DFT results

GeSi$_7$ [#6]
functional: GFN1-xTB (tight binding)
computed smallest direct gap: 0.404 eV

tetragonal SrTiO3 [I4/mcm], -3% biaxial strain in the (001) plane, other dimensions held
functional: DFT-PBE
remark: doubtful
lowest zone-centre optic mode frequency (negative when imaginary): -78.83 1/cm

Re$_4$S$_5$SeTe$_2$ [#156]
functional: DFT-PBE
electronic density of states near the Fermi level (within about 0.4 eV): 0.747 states/eV per atom

Al2PAs [R3m], +1% biaxial strain in the (0001) plane
functional: GW (G0W0@PBE)
computed smallest direct gap: 2.931 eV

intermetallic TaW$_7$ [#65]
functional: r2SCAN+SOC
remark: doubtful: it includes the strain energy of another functional's geometry
formation energy from the elements: -0.03 eV per atom

tungsten zirconium carbide (WZr$_4$C$_5$) [#166], at the lattice parameters of WTi$_4$C$_5$
functional: DFT-PBE
electronic density of states near the Fermi level (within about 0.2 eV): 0.253 states/eV per atom

zinc arsenide (Zn$_3$As$_2$) [#137]
functional: PET-OMat-S (machine-learned potential)
cell volume per atom: 21.1 Å^3/atom
experiment: volume = 20.33 Å³/atom (diffraction)

SbB$_5$N$_6$ [#8]
functional: HSE06@PBE
computed smallest direct gap: 4.275 eV

GaAlPSb [#25], -2% biaxial strain parallel to (010)
functional: DFT-PBEsol
lowest zone-centre optic mode frequency (negative when imaginary): 65.87 1/cm

Mg$_5$Se$_4$Te [#119]
functional: DFT-PBE
electron effective mass m*: 0.19 m_e

scandium lead niobium oxide (ScPb$_2$NbO$_6$) [#25], -1% biaxial strain parallel to (010)
functional: DFT-PBEsol
remark: doubtful
hole eff. mass (directional harmonic avg.): 0.502 m_e

MoFe2Al [Fm-3m]
functional: AM05
remark: not the ground state
computed band-gap energy: 0.00 eV

Nd2V2O7 [Fd-3m], +1.5% biaxial strain in the (001) plane
functional: DFT-PBEsol
total magnetic moment per atom: 0.73 μ_B/atom

HgMg2S2Se [Imm2]
functional: SevenNet-0+D3(BJ) (machine-learned potential)
cell volume per atom: 24.6 Å^3/atom

Ni3Si [Pm-3m]
functional: DFT-PBEsol
electronic density of states near the Fermi level (within about 0.2 eV): 0.552 states/eV per atom
average Fermi velocity: 1.505 10⁵ m/s
G$_{Hill}$: 118.7 GPa
VRH Young's modulus: 305.8 GPa
second-order elastic constant C$_{11}$: 355.1 GPa
second-order elastic constant C$_{12}$: 184.1 GPa
experiment: Young's modulus = 139.3 GPa

Ni [#229]
functional: DFT-PBE
density: 8.879 g cm⁻³
average nearest-neighbor distance: 2.425 Å
lattice parameter along the a axis: 2.800 Å
average of the 8 shortest interatomic distances from the Ni site: 2.425 Å
experiment: Ni (bcc, Im-3m): a = 2.82 Å (film, for GaAs(001), epitaxial on GaAs(001), grown at 170 K); Ni (fcc, Fm-3m): density = 8880 kg/m³, or 8.88 g/cm³